FeB (Pnma), uniaxially strained by -2.4% along [010]
functional: PBEsol
cell volume per atom: 7.7 Å3/atom
experiment: unstrained FeB (Pnma): volume = 8.23 Å³/atom (300 K, diffraction)

Pb2HfTiO6 (P4mm)
functional: PBE
cell volume per atom: 14.0 Å3/atom

Cd4Hg2STe5 (P3m1), +1% uniaxial strain along [0001]
functional: PBE
cell volume per atom: 34.9 Å3/atom

CuIn (Pm-3m)
functional: MACE-MPA-0 (machine-learned potential)
cell volume per atom: 17.8 Å3/atom

WMoN2 (Imm2), uniaxially strained by -0.5% along [010]
functional: MACE-MPA-0 (machine-learned potential)
cell volume per atom: 9.9 Å3/atom

TiTaO4 (P-4m2), at p = 8 GPa
functional: PET-OMat-S (machine-learned potential)
cell volume per atom: 10.0 Å3/atom

SnSSe (P6_3mc)
functional: PBE+D3(BJ)
cell volume per atom: 22.9 Å3/atom

Y6SiC2Pb (P4/mmm)
functional: PET-OMAD-S (machine-learned potential)
cell volume per atom: 22.2 Å3/atom

Cd3SSe2 (P-3m1)
functional: CHGNet 0.3.0 (machine-learned potential)
cell volume per atom: 23.1 Å3/atom

Lu2ScAlO6 (R-3), R-3 order with 36% unlike pairs
functional: MACE-MPA-0 (machine-learned potential)
cell volume per atom: 11.9 Å3/atom

Ag3Bi2SbSe6 (P-3m1)
functional: PET-MAD-S 1.6 (machine-learned potential)
cell volume per atom: 24.6 Å3/atom

tetragonal BaNi2As2, uniaxially strained by +1.2% along [110]
functional: PBEsol
cell volume per atom: 19.3 Å3/atom

HfZrO4 (R-3m)
functional: PBEsol
cell volume per atom: 10.7 Å3/atom

TaTiW2 (Pmmm)
functional: WC
cell volume per atom: 16.2 Å3/atom

LiPbSi (P6_3/mmc)
functional: AM05
cell volume per atom: 20.6 Å3/atom

Al3NP2 (P3m1)
functional: revPBE
cell volume per atom: 17.5 Å3/atom

CsCl-type PdBe
functional: PBE
cell volume per atom: 11.4 Å3/atom
experiment: volume = 11.13 Å³/atom (diffraction)

KNbO3 (Pm-3m)
functional: MACE-MPA-0 (machine-learned potential)
cell volume per atom: 13.4 Å3/atom
experiment: KNbO3 (P4mm): volume = 12.98 Å³/atom (diffraction)

Na4RuIrO6 (C2), uniaxially strained by +0.5% along [100]
functional: MACE-MPA-0+D3(BJ) (machine-learned potential)
cell volume per atom: 11.4 Å3/atom

hexagonal Mg2Ni (P6222), +1.2% biaxial strain in the (10-10) plane
functional: PBEsol
cell volume per atom: 16.9 Å3/atom
experiment: unstrained Mg2Ni (P6222): volume = 17.25 Å³/atom (diffraction)

ZrNbTa2Si4 (Pmmm), at p = 3 GPa
functional: PET-OMat-S (machine-learned potential)
cell volume per atom: 16.1 Å3/atom

La (Im-3m)
functional: PET-MAD-S 1.6 (machine-learned potential)
cell volume per atom: 34.8 Å3/atom
experiment: La (Fm-3m): volume = 37.30 Å³/atom (diffraction)

Si5C4Ge (Cm), uniaxially strained by +1% along [100]
functional: PBEsol
cell volume per atom: 12.0 Å3/atom

Tl2ClI (R-3m)
functional: RPBE
cell volume per atom: 43.7 Å3/atom

LiScAuSn (F-43m)
functional: LDA
cell volume per atom: 17.6 Å3/atom

ZrSiO4 (C2221)
functional: SevenNet-0 (machine-learned potential)
cell volume per atom: 21.6 Å3/atom
experiment: ZrSiO4 (I41/amd): volume = 10.94 Å³/atom (diffraction)

BAl3As4 (Amm2)
functional: GFN1-xTB (tight binding)
cell volume per atom: 19.5 Å3/atom

TiVSi2 (Cmmm), at p = 8 GPa
functional: PBE
cell volume per atom: 13.1 Å3/atom

InAlAsSb (Pmm2), -3% (100) biaxial strain
functional: PBE
cell volume per atom: 28.2 Å3/atom

SnPb2CGe2 (P3m1)
functional: rev-vdW-DF2
cell volume per atom: 25.5 Å3/atom

Au3In4Sn2 (P-3m1), P-3m1 ordering, 33% unlike pairs
functional: PBEsol
cell volume per atom: 23.8 Å3/atom

ScInN2 (Cm)
functional: PET-OMAD-S (machine-learned potential)
cell volume per atom: 11.9 Å3/atom